First-principles data

Q: What does DFT (PBEsol) give for RhCuAl2 [Fm-3m] (remark: without LO-TO splitting)?
A: The top zone-centre optical mode is 312 cm-1.

Q: What does r2SCAN+SOC give for HfZrTiN3 [I4mm] (remark: doubtful: it includes the strain energy of another functional's geometry)?
A: The heat of formation is -1.90 eV/atom.

Task: estimate the DFT (PBEsol) result for AgCuAl2 [Fm-3m] (in the RhCuAl2 lattice).
Answer: mean density of states in a window of roughly ±0.2 eV centred on E_F 0.322 states/eV per atom, mean Fermi velocity ⟨v_F⟩ 8.184 10⁵ m/s, elastic stiffness coefficient c11 160.4 GPa, elastic stiffness coefficient c12 195.2 GPa and elastic stiffness coefficient c44 46.80 GPa

In experiments on unstrained GaP (F-43m), the band gap is 2.2 eV (surface-barrier photoresponse).
Task: estimate the HSE06@PBE result for zinc-blende GaP [F-43m] (-1.6% biaxial strain in the (001) plane).
Answer: computed bandgap 2.08 eV

Experiment gives unstrained PtAl2 (Fm-3m) a volume of 17.20 Å³/atom (diffraction).
Q: What does MEAM (force field) give for fluorite-type PtAl2 [Fm-3m] (+3% biaxial strain in the (110) plane)?
A: The mean atomic volume is 16.6 Å3/atom.

Experimentally, unstrained Cu (Fm-3m) has a plasma energy of 8.8 eV (Drude fit to optical data), a plasma energy of 9 eV (approximate, Drude plasma energy) and a plasma energy of 9.3 eV (bulk, Drude parameter).
Q: What does DFT (PBE) give for fcc Cu (ε_[111] = +3%, uniaxial)?
A: The mean density of states in a window of roughly ±0.2 eV centred on E_F is 0.294 states/eV per atom, the mean Fermi velocity ⟨v_F⟩ is 11.23 10⁵ m/s, the direction-averaged Drude plasma frequency is 9.023 eV, the Drude plasma frequency for light polarized in the basal plane is 9.044 eV, the intraband plasma frequency ω_p (E ∥ c) is 8.980 eV and the direction-averaged ρλ is 6.830 10⁻¹⁶ Ω m².

Measurements on unstrained BP (zinc blende, F-43m) find a band gap of 1.97 eV (single crystal, 298 K, indirect, electroluminescence).
Task: estimate the GW (G0W0 from PBE) result for zinc blende BP (uniaxially strained by +1.5% along [111], zero transverse strain).
Answer: computed bandgap 1.89 eV

Experiment gives Be (P63/mmc) a volume of 8.11 Å³/atom (diffraction).
Task: estimate the DFT-LDA result for Be [P63/mmc].
Answer: mean atomic volume 7.6 Å3/atom

Q: What does DFT (PBEsol) give for MgAgP [F-43m]?
A: The heat of formation is -0.19 eV/atom.

Q: What does MACE-MPA-0 (machine-learned potential) give for TiMo2 [P-3m1]?
A: The mean atomic volume is 15.8 Å3/atom.

Task: estimate the DFT-LDA result for AlB2N2P [I-4m2] (biaxially strained by +2.4% in the (001) plane, cell otherwise fixed).
Answer: average electron effective mass 0.36 m_e

Task: estimate the DFT (r2SCAN) result for HfZr2N3 [I4/mmm].
Answer: mean density of states in a window of roughly ±0.2 eV centred on E_F 0.296 states/eV per atom